* gold copper antimonide (AuCuSb2) in P-3m1: PBE+D3(BJ) density of states within about 0.2 eV of the Fermi level 0.422 states/eV per atom, mean Fermi velocity 8.101 10⁵ m/s
* bismuth-I, antimony substitutional, 6.25% Sb doping: r2SCAN meta-GGA lattice constant a 4.524 Å, mean distance from the doped site to its 6 nearest neighbours 3.315 Å
* hexagonal lithium iodate, (10-10) facet, 14.0 Å thick film: WC theoretical band gap 3.22 eV; vs measured: bulk LiIO3 (P63): band gap = 4.37 eV (298 K)
* ordered ZrSn0.5Ge0.5O4 in Immm: rigid-ion Morse (force field) volume 11.7 Å³/atom
* Lu2Se3 (lutetium(III) selenide) in Immm, (010) facet, 8.3 Å thick film: r2SCAN meta-GGA theoretical smallest direct gap 2.007 eV
* Fe-Co compound FeCo, (110)-cut slab, thickness ≈ 8 Å, Ni substituted for the outermost Co: DFT (PBE) work function 4.68 eV
* ScInN2 in P2/m, neutral Sc vacancy (site 2 of 2), 24-atom cell: DFT (PBEsol) mean outward shift of the defect site's first shell of neighbours 0.127 Å, largest shift of a host atom 0.141 Å
* 1T-TaSe2 in P-3m1, sheet, 4 layers: DFT-LDA density of states within about 0.2 eV of the Fermi level 0.510 states/eV per atom
* HfGeO4 in Cmmm: HSE06@PBE theoretical band gap 3.42 eV
* hafnium niobium nitride (HfNbN2) in P-3m1: DFT (PBE) (remark: doubtful: it includes the strain energy of another functional's geometry) formation energy -1.55 eV/atom
* ordered AlP0.5As0.5 in Cm, substitutional cadmium on the aluminum site (site 2 of 6), substitution level 1/18: PBE+D3(BJ) theoretical widest gap near the Fermi level 1.224 eV, theoretical gap between filled and empty levels 0.000 eV
* hexagonal close-packed lead, (0001) facet, 11.7 Å thick film: DFT-LDA surface energy 0.39 J/m2; vs measured: Pb (fcc, Fm-3m): mean surface energy = 0.56 J/m²
* Ta3CrTe3Se5, sheet: DFT-LDA mean distance to the nearest neighbour 2.518 Å, height between the outermost atoms 4.124 Å, lattice constant a 3.410 Å, lattice constant b 11.71 Å, mean distance from Se to its 3 nearest neighbours 2.520 Å, mean distance from Te to its 3 nearest neighbours 2.765 Å
* B1 zinc oxide: PBEsol+D3(BJ) volume 9.4 Å³/atom; vs measured: ZnO (P63mc): volume = 11.90 Å³/atom (293 K, diffraction)
* calcium zinc antimonide (CaZn2Sb2) in P-3m1, (11-20) facet, 6.6 Å thick film: DFT-LDA theoretical smallest direct gap 0.871 eV; vs measured: bulk CaZn2Sb2 (P-3m1): band gap = 0.26 eV (polycrystal, thermal gap from the Seebeck maximum)
* manganese cobalt germanide (MnCoGe) in P63/mmc: DFT (PBEsol) net magnetic moment 0.98 μB/atom; vs measured: net moment = 0.927 μB/atom
* BeZnSTe in Cm, (010) facet, 7.7 Å thick film: DFT-LDA electron affinity 3.42 eV
* ScGe2SbS5 in P3m1: PBEsol0 theoretical smallest direct gap 1.593 eV
* TiHfCN in R3m, substitutional zirconium on the hafnium site, substitution level 1/7: TPSS (remark: doubtful: it includes the strain energy of another functional's geometry) substitution energy 0.19 eV
* AlNO4 in I-4, (100) facet, 6.9 Å thick film: PBE0@PBE theoretical band gap 5.15 eV
* MoSTe, 2D sheet: PET-OMat-S (machine-learned potential) mean in-plane Young's modulus of the sheet 92.89 N/m
* hexagonal tungsten mononitride in P-6m2, (11-20) facet, 7.2 Å thick film: r2SCAN meta-GGA density of states within about 0.2 eV of the Fermi level 0.517 states/eV per atom
* W2MoS3Se3 in Cm, 2D sheet, number of layers: 1: PBE+D3(BJ) formation energy -0.69 eV/atom
* Pt-Cu compound PtCu in P-6m2, (11-20) facet, 8.2 Å thick film: PW91 (remark: doubtful: it includes the strain energy of another functional's geometry) surface energy 2.10 J/m2
* scandium indium aluminum nitride (Sc3In2AlN6) in C2/m, (100) facet, 13.5 Å thick film: DFT (PBE) electron affinity 2.36 eV
* Ta6SnPb in Pm-3, In substituting for Pb, 1 in 4: DFT (PBEsol) (remark: doubtful) density of states within about 0.4 eV of the Fermi level 0.948 states/eV per atom
* ordered Na0.5Li0.5NbO3 in R3: DFT (PBE) (remark: doubtful: it includes the strain energy of another functional's geometry) energy of mixing from LiNbO3 and NaNbO3 in the R3c structure 16.25 meV/atom
* platinum palladium silicide (Pt3PdSi4) in Pm, substitutional nickel on the platinum site (site 2 of 3), substitution level 1/12: DFT (PBEsol) lattice constant a 5.542 Å, lattice constant b 3.558 Å, lattice constant c 5.936 Å, mean distance from the doped site to its 10 nearest neighbours 2.588 Å, change in volume per atom -1.149 %
* ferroelectric orthorhombic hafnium oxide, neutral hydrogen at an interstitial site, O-rich environment, 24 atoms per supercell: SevenNet-0 (machine-learned potential) formation energy 1.64 eV
* ordered Ge1.5Si1.5N4 in Imm2, substitutional aluminum on the silicon site (6-fold site), substitution level 1/6: HSEsol (remark: doubtful: the moment doesn't fit the electron count, so bands are partly filled on this k-mesh) theoretical widest gap near the Fermi level 2.794 eV, theoretical gap between filled and empty levels 0.000 eV, net spin moment of the cell 0.500 μB, largest spin moment on one atom 0.095 μB
* Sb2Se3 (antimony selenide) in Pnma, 2D sheet, 2-layer-thick film: DFT-LDA (remark: doubtful) mean electron effective mass 0.19 m_e
* CrSi2 (chromium disilicide) in I4/mmm, (110) facet, 8.7 Å thick film: PW91 (remark: doubtful) work function 4.21 eV; vs measured: CrSi2 (P6222): work function = 3.7 eV